{"formula": "NbNi3", "sg": "P21/m", "xc": "DFT-r2SCAN", "bulk modulus B_0 [GPa]": 230}
{"formula": "(111̄) CaAu₂HfO₄ surface", "sg": "P2/m, no. 10", "xc": "DFT-r2SCAN", "IP [eV]": 5.23}
{"formula": "In4SbAsP2", "sg": "I-42m", "xc": "DFT-HSE06", "theoretical band gap [eV]": 0.67}
{"formula": "Sc4Zr2Cu8Be12Zn3", "sg": "I4/mmm", "case": "(110) surface", "xc": "DFT (LDA)", "surface energy per unit area [J m-2]": 2.20}
{"formula": "Ba3AlAs3", "sg": "Cmce", "xc": "r²SCAN+rVV10", "average volume per atom [Å3/atom]": 32.4, "measured": "volume = 32.33 Å³/atom (200 K, diffraction)"}
{"formula": "(102) NiPd₃Pt₂ surface", "sg": "P4/mmm, no. 123", "xc": "DFT-r2SCAN", "vacuum work function [eV]": 5.08}
{"formula": "KAl₅O₂N₄", "sg": "I4̄m2, no. 119", "xc": "r²SCAN+rVV10", "bulk modulus B_0 [GPa]": 147}
{"formula": "Pt₂Sc₂O₇", "sg": "Fd3̄m, no. 227", "xc": "r²SCAN, with faces that a learned potential relaxed and DFT didn't", "5 nm particle formation energy from slabs optimized with a machine learning potential rather than DFT [eV per atom]": -1.960}
{"formula": "Nb₂Ru₅SiB₂", "sg": "P4/mbm, no. 127", "xc": "DFT-r2SCAN", "net magnetic moment μ [Bohr magnetons per atom]": 0.00}
{"formula": "NbO(PO₄) (niobyl phosphate)", "sg": "P4/n, no. 85", "xc": "DFT-HSE06", "theoretical direct gap E_g^dir [eV]": 5.20, "theoretical band gap with SOC [eV]": 5.02}
{"formula": "(101̄0) Ni₆Ge₂Si surface", "sg": "P6̄2m, no. 189", "case": "spin polarization neglected", "xc": "DFT-r2SCAN", "vacuum work function [eV]": 4.83}
{"formula": "Na12CaO7", "sg": "R-3", "xc": "DFT-HSE06", "theoretical direct gap E_g^dir [eV]": 3.06}
{"formula": "delafossite CuAlO2", "sg": "R-3m", "xc": "DFT-r2SCAN", "G [GPa]": 89, "elastic modulus (E) [GPa]": 231}
{"formula": "Li8ThO6", "sg": "R-3", "case": "(0001) surface", "xc": "DFT-r2SCAN", "remark": "on (0001), C next to Li, H to O", "E_a(CH₄(g) dissociative adsorption, r2SCAN) [eV]": 0.90, "r2SCAN activation energy for dissociation of adsorbed CH₄ [eV]": 0.99, "DFT-r2SCAN transition-state energy for bond cleavage in CH₄ [eV]": 0.90, "final-state energy for CH₄ dissociation onto adjacent sites (r2SCAN) [eV]": 0.77}
{"formula": "Bi₂O₃(SeO₄)", "sg": "P2₁/c, no. 14", "xc": "r²SCAN+rVV10", "formation energy [eV per atom]": -0.88}
{"formula": "IrGaGe", "sg": "R3̄m, no. 166", "xc": "DFT-PBEsol", "average volume per atom [Å3/atom]": 17.0}